Calculated properties

PET-OMat-S (machine-learned potential) run on Sc3AlSi [Pm-3m] finished: incompressibility = 61 GPa
LDA run on InN [P6_3/mmc] finished: incompressibility = 174 GPa; vs measured: InN (P63mc): bulk modulus 125.5 GPa (powder, x-ray diffraction in a diamond-anvil cell)
vdW-DF-cx run on S [P3_121] finished: incompressibility = 16 GPa; vs measured: S (Fddd): bulk modulus 7.8 GPa (298 K)
LDA run on Mg2HgS2Se [Cm] finished: incompressibility = 59 GPa
PBEsol+D3 run on SrCaTe2 [P4/mmm] finished: incompressibility = 45 GPa
PET-OMAD-S (machine-learned potential) run on Cl4LiNa3 [P-43m] finished: incompressibility = 19 GPa
PET-OMat-S (machine-learned potential) run on GeSi7 [Amm2] finished: incompressibility = 84 GPa
PET-OMat-S (machine-learned potential) run on In3PAsSb [Cm] finished: incompressibility = 46 GPa
PBEsol run on InN4Sc3 [Cmmm] finished: incompressibility = 204 GPa
MACE-MPA-0 (machine-learned potential) run on SnSiS4 [P2] finished: incompressibility = 22 GPa
PBE run on HgIn2S4 [P-42m] finished: incompressibility = 31 GPa
PET-OMAD-S (machine-learned potential) run on CdHg4S5 [R3m] finished: incompressibility = 59 GPa
PET-OMAD-S (machine-learned potential) run on GaN6Sc5 [P-6m2] finished: incompressibility = 166 GPa
PET-OMat-S (machine-learned potential) run on Ca3TaO4 [Pm-3m], on the lattice of Ca3VO4 finished: incompressibility = 90 GPa
SevenNet-l3i5 (machine-learned potential) run on Al3As2BSb2 [Pmm2] finished: incompressibility = 61 GPa
PET-OMat-S+D3(BJ) (machine-learned potential) run on half-Heusler BiLuNi [F-43m] finished: incompressibility = 91 GPa
PBE+D3(BJ) run on t-Te finished: incompressibility = 37 GPa; vs measured: bulk modulus 22 GPa (trigonal)
Stillinger-Weber (force field) run on SeTe2Zn3 [P3m1] finished: incompressibility = 67 GPa
PET-OMat-S (machine-learned potential) run on AlGaInN3 [Cm] finished: incompressibility = 155 GPa
MEAM (force field) run on FeMnNi6 [Fm-3m] finished: incompressibility = 178 GPa
PET-OMat-S (machine-learned potential) run on SrYbMg4Sb4 [P2/m] finished: incompressibility = 42 GPa
PET-OMAD-S+D3(BJ) (machine-learned potential) run on N8Si3Zr3 [C2] finished: incompressibility = 173 GPa
PBE run on HfSe2 [I-42d] finished: incompressibility = 7 GPa
PET-MAD-S 1.6+D3(BJ) (machine-learned potential) run on InN2Sc [R-3m] finished: incompressibility = 201 GPa